PET-OMAD-S (machine-learned potential) run on monoclinic ordered WSe1.75Te0.25 [Cm], neutral vacant Se site (site 3 of 7), 24-atom cell, from the pure elements (remark: doubtful: it includes the strain energy of another functional's geometry) finished: defect formation enthalpy ΔHf = 3.2 eV
DFT-r2SCAN run on rhombohedral MoNaO2 [R-3m], (11-20) slab, 4.2 Å film finished: D(E) averaged from about 0.2 eV below to about 0.2 eV above EF = 0.535 states/eV per atom
PET-OMat-S (machine-learned potential) run on monoclinic ordered Sn0.25Ge0.75Se0.5Te0.5 [Cm] finished: GH = 17.86 GPa, isotropic Young's modulus in the Voigt–Reuss–Hill (VRH) scheme = 44.86 GPa
DFT-r2SCAN run on monoclinic CN4Si2 [P2_1/m], (010) slab, 6.9 Å film (remark: doubtful: the cell isn't fully relaxed) finished: surface energy γ = 1.9 J m-2
PBE0@PBE run on rhombohedral ordered In0.5Ga0.5S0.5Se0.5 [R3m], free-standing 2D crystal, 3 layers (remark: doubtful) finished: ionization potential = 5.6 eV
DFT (LDA) run on rock salt zirconium nitride (remark: doubtful: it includes the strain energy of another functional's geometry) finished: E_form = -2.4 eV/atom; vs experiment: formation enthalpy = -87 kcal/mol (298 K)
vdW-DF-cx run on trigonal MoNbSe4 [P-3m1], neutral H interstitial, 36-atom cell, from the pure elements (remark: doubtful: it includes the strain energy of another functional's geometry) finished: defect formation enthalpy ΔHf = 0.7 eV
PW91 run on LaTi2TaO8 [I-4m2], (100) surface, 10.6 Å film (remark: doubtful: it includes the strain energy of another functional's geometry) finished: surface energy γ = 0.2 J m-2
DFT-PBE run on rhombohedral ordered Zr0.5Ti0.5C [R-3m], W substitutional on Ti, 25% W finished: D(E) averaged from about 0.4 eV below to about 0.4 eV above EF = 0.261 states/eV per atom
HSE03 run on rhombohedral ordered Al0.5Ga0.5N [R-3m] finished: calculated energy gap = 3.2 eV
MS2 run on tetragonal CaCoMnP2 [I-4m2], neutral vacant Mn site, 25-atom cell, from the pure elements (remark: doubtful: it includes the strain energy of another functional's geometry) finished: defect formation enthalpy ΔHf = 0.8 eV
DFT-r2SCAN run on monoclinic C5Ta4Zr [C2/m], Mo substitutional on Ta (site 2 of 2), 1 in 12 finished: energy of substitution = 1.6 eV
DFT-PBEsol run on rhombohedral Ga4InLu3O12 [R3] finished: ρ_calc = 7.829 g/cm3, average nearest-neighbour interatomic distance = 2.010 Å, lattice parameter along the a axis = 5.401 Å, c = 27.97 Å, average distance d_avg from Lu to the 6 nearest atoms = 2.231 Å, average distance d_avg from In to the 6 nearest atoms = 2.181 Å
PET-OMAD-S (machine-learned potential) run on tetragonal zinc oxide [P4_2/mnm], (100) slab, 8.4 Å film finished: surface energy γ = 0.7 J m-2
DFT (LDA) run on monoclinic GeI2LaY [P2/m] (remark: doubtful: it includes the strain energy of another functional's geometry) finished: E_form = -1.5 eV/atom
SevenNet-l3i5 (machine-learned potential) run on orthorhombic niobium diboride [Cmmm] finished: V/N = 9 A^3/atom
SevenNet-l3i5 (machine-learned potential) run on tetragonal ordered Si0.75Ge0.25 [P-4m2] finished: highest Gamma-point phonon wavenumber of the calculated cell = 441.4 cm^-1, alloy formation energy referenced to the Fd-3m phases of silicon and germanium = 7.790 meV per atom
WC run on Hf2Au [I4/mmm], (110) surface, 11.3 Å film (remark: doubtful: it includes the strain energy of another functional's geometry) finished: surface energy γ = 2.1 J m-2
DFT-r2SCAN run on monoclinic CoNi2Si6 [C2/m], neutral antisite Si on the Co sublattice, 36-atom cell, from the pure elements finished: defect formation enthalpy ΔHf = 4.3 eV
DFT-PBEsol run on Ga3Sb2As [Imm2], neutral F interstitial, 30-atom cell, from the pure elements finished: defect formation enthalpy ΔHf = -2.0 eV
DFT-PBEsol run on tetragonal AsNiRh [P4/nmm], (100) slab, 8.9 Å film finished: work function φ = 5.0 eV
DFT-PBE run on tetragonal ordered Mg0.25Cd0.5Zn0.25Se [I-4], Al substitutional on Mg, 1 in 4 finished: energy of substitution = 1.6 eV
MACE-MPA-0 (machine-learned potential) run on cubic AlNi2Ti [Fm-3m], neutral vacant Ni site, 32-atom cell, from the pure elements finished: defect formation enthalpy ΔHf = 1.2 eV
DFT-PBE run on trigonal AsGaInN [P3m1], neutral vacant N site, 36-atom cell, from the pure elements (remark: doubtful: it includes the strain energy of another functional's geometry) finished: defect formation enthalpy ΔHf = 1.2 eV
DFT-r2SCAN run on O6Pb2Sn3Sr, free-standing 2D crystal (remark: doubtful) finished: ionization potential = 3.1 eV
DFT-PBEsol run on L10 NiPt, (110) slab, 7.6 Å film finished: surface energy γ = 2.5 J m-2
DFT (LDA) run on orthorhombic CoCrCu [Imm2], (010) slab, 8.7 Å film (remark: doubtful) finished: D(E) averaged from about 0.2 eV below to about 0.2 eV above EF = 1.489 states/eV per atom
WC run on tetragonal ordered KBr0.5I0.5 [P4/mmm], (110) slab, 14.8 Å film finished: surface energy γ = 0.2 J m-2
PET-OMat-S (machine-learned potential) run on tetragonal BaNiS2 [P4/nmm] finished: V/N = 22 A^3/atom; vs experiment: volume = 21.82 Å³/atom (diffraction)
DFT-r2SCAN run on 1T'-molybdenum ditelluride, free-standing 2D crystal, 1 layer finished: D(E) averaged from about 0.2 eV below to about 0.2 eV above EF = 0.224 states/eV per atom
DFT-r2SCAN run on hexagonal tungsten mononitride [P6_3mc], neutral vacant N site, 36-atom cell, N-rich (remark: doubtful: it includes the strain energy of another functional's geometry) finished: defect formation enthalpy ΔHf = 1.7 eV
HSEsol run on tetragonal ordered Ta0.5Nb0.5Te4 [P422] finished: calculated energy gap = 0.0 eV